{"formula": "Ag1 Hf3", "sg": "#123", "xc": "r2SCAN", "product of resistivity and electron mean free path along the c direction [10⁻¹⁶ Ω m²]": 25.22}
{"formula": "Ag1 Ca1 In1 Se3", "sg": "#8", "xc": "HSE06", "formation energy per atom [eV per atom]": -0.99}
{"formula": "ferruccite (sodium fluoborate)", "case": "at 4.5 GPa", "measured": "NaBF4 (Cmcm) at ambient pressure: volume = 12.11 Å³/atom (diffraction)", "xc": "PBE0", "mean atomic volume [Å3/atom]": 10.8}
{"formula": "Br2 Cl4 Rb2 Zr1", "sg": "#139", "case": "on the lattice of Rb2TiCl4Br2", "measured": "unstrained Br2 Cl4 Rb2 Zr1 (alloy, Fm-3m): optical gap = 3.78 eV (optical band gap)", "xc": "r2SCAN", "computed direct gap Eg,dir [eV]": 3.432}
{"formula": "yttrium sesquiselenide", "sg": "#167", "xc": "r2SCAN", "formation energy per atom [eV per atom]": -2.18}
{"formula": "Ba3 O9 Sn2 Ti1", "sg": "#164", "xc": "DD-r²SCANH", "computed direct gap Eg,dir [eV]": 5.451}
{"formula": "B1 Ga4 P5", "sg": "#119", "xc": "PET-MAD-S 1.6 (machine-learned potential)", "modulus of rigidity (Hill average) [GPa]": 63.58, "E_Hill [GPa]": 155.2, "elastic constant C11 [GPa]": 183.1, "elastic constant C12 [GPa]": 30.10, "elastic constant C13 [GPa]": 59.91, "elastic constant C33 [GPa]": 166.4}
{"formula": "Ba2 Br3 H3 O3 Sr1", "sg": "#146", "case": "-1% uniaxial strain along [11-20]", "xc": "optB88-vdW", "mean atomic volume [Å3/atom]": 21.5}
{"formula": "Br5 Cl1 N2 Y4", "sg": "#8", "xc": "r2SCAN", "total (electronic + ionic) dielectric constant": 8.1}
{"formula": "ordered ZnSe0.5Te0.5", "sg": "#160", "measured": "ZnSe0.5Te0.5 (alloy, F-43m): band gap = 2.12 eV", "xc": "r2SCAN", "computed direct gap Eg,dir [eV]": 1.042}
{"formula": "Cu2 Ge1 Mn1 S2 Te2", "sg": "#42", "xc": "HISS", "maximum local spin moment [μ_B]": 4.555}
{"formula": "O2 Sc1 Ta1", "sg": "#160", "xc": "PBEsol", "in-plane ρλ product [10⁻¹⁶ Ω m²]": 16.98, "product of resistivity and electron mean free path along the c direction [10⁻¹⁶ Ω m²]": 60.06}
{"formula": "TiCo2Ni", "sg": "P4/mmm", "xc": "r²SCAN+SOC", "remark": "doubtful", "mean density of states in a window of roughly ±0.2 eV centred on EF [states/eV per atom]": 0.517, "maximum local spin moment [μ_B]": 1.322, "magnitude of the largest atomic orbital magnetic moment [μ_B]": 0.061}
{"formula": "Ir1 Na1 Se2", "sg": "#164", "xc": "PBEsol", "elastic constant C13 [GPa]": 36.74, "elastic constant C33 [GPa]": 71.88, "elastic constant C44 [GPa]": 24.86, "Poisson's ratio (Hill)": 0.275, "longitudinal sound speed in the polycrystalline material [km s⁻¹]": 3.779, "polycrystalline transverse sound velocity [km s⁻¹]": 2.104}
{"formula": "Hg2 Mg1 Te4 Zn1", "sg": "#156", "xc": "HSE06", "electron effective mass [m_e]": 0.07}
{"formula": "Ga2AlInAs3Sb", "sg": "Cm", "xc": "r2SCAN", "a [Å]": 8.331, "unit-cell parameter b [Å]": 8.345, "c lattice constant [Å]": 7.198, "density [g/cm³]": 5.089, "mean nearest-neighbor separation [Å]": 2.506, "lattice parameter β (conventional cell) [°]": 125.0}
{"formula": "BaAl", "sg": "Imma", "xc": "LDA", "mean density of states in a window of roughly ±0.2 eV centred on EF [states/eV per atom]": 0.668, "average Fermi velocity [10⁵ m/s]": 4.719}
{"formula": "wurtzite zinc telluride", "case": "+2.4% biaxial strain in the (0001) plane", "measured": "unstrained ZnTe (P63mc): volume = 27.59 Å³/atom (diffraction)", "xc": "r2SCAN", "mean atomic volume [Å3/atom]": 29.6}
{"formula": "filled beta-cristobalite-type CsTaN2", "sg": "Fd-3m", "xc": "LAK", "remark": "doubtful", "harmonic mean of the directional hole effective masses [m_e]": 0.548}
{"formula": "antiperovskite La3InN", "xc": "TM", "mean density of states in a window of roughly ±0.4 eV centred on EF [states/eV per atom]": 0.550}
{"formula": "MgPb2SnSe4", "sg": "C2/m", "case": "at 1 GPa", "xc": "HSE06", "remark": "without LO-TO splitting", "highest phonon wavenumber at q = 0 (without LO–TO splitting) [cm-1]": 200}
{"formula": "ordered Hf2In0.5Al0.5", "sg": "#187", "xc": "HSE06", "mean density of states in a window of roughly ±0.2 eV centred on EF [states/eV per atom]": 0.758, "modulus of rigidity (Hill average) [GPa]": 58.57, "E_Hill [GPa]": 150.1, "elastic constant C11 [GPa]": 196.7, "elastic constant C12 [GPa]": 111.7, "elastic constant C13 [GPa]": 48.65}
{"formula": "Ir1 Sr1 Ti1", "sg": "#129", "xc": "PBEsol", "formation energy per atom [eV per atom]": -0.47}
{"formula": "Ag1 Cu1 F6", "sg": "#149", "case": "+3.6% shear strain between [11-20] and [1-100]", "xc": "LDA+U", "net magnetic moment μ [μB/atom]": 0.00}